Calculated properties

DFT-r2SCAN run on WMn₃Se₆ (R3) finished: net magnetization = 0.50 μB per atom
DFT-r2SCAN run on Ag₃AsSe₃ (R3c) finished: r2SCAN electronic dielectric constant = 9.66
DFT-r2SCAN run on Ga₂₄RhNb₇ (P4/mmm) finished: bulk modulus B = 134 GPa
DFT-r2SCAN run on Ti2FeRu2Rh3B2 (Pbam), (310) surface finished: surface energy per unit area = 2.55 J/m2
DFT-r2SCAN run on GaCu₂Ca₂ (Immm), (0 1 3) slab finished: work function Φ = 3.28 eV
DFT-r2SCAN run on Sc₂PS (R-3m) finished: density = 3.47 g cm⁻³, cohesive energy Ec = 5.56 eV per atom, density of states at the Fermi level = 0.365 per eV per atom
DFT-r2SCAN run on Rh₉Y₄Si₅ (R-3m) finished: density = 8.06 g cm⁻³, decomposition energy ΔEd (compound minus competing phases) = 27 meV atom⁻¹, cohesive energy Ec = 6.01 eV per atom, density of states at the Fermi level = 0.43 per eV per atom
DFT-r2SCAN run on Be₄CrMo (P-3m1) finished: net magnetization = 0.00 μB per atom
DFT-r2SCAN run on Ca2Pd6Sb (C2/m), (100) surface finished: work function Φ = 3.84 eV
DFT-r2SCAN run on TaTiN (P3m1), neutral V_N center, N-rich chemical potentials finished: formation energy = 4.24 eV
DFT-r2SCAN run on scandium disilicide (I4₁/amd) finished: cell volume per atom = 17.2 A^3/atom; vs experiment: ScSi2 (P6/mmm): volume 15.02 Å³/atom (diffraction)
r2SCANh run on pyrite-type zinc diselenide finished: cell volume per atom = 20.8 A^3/atom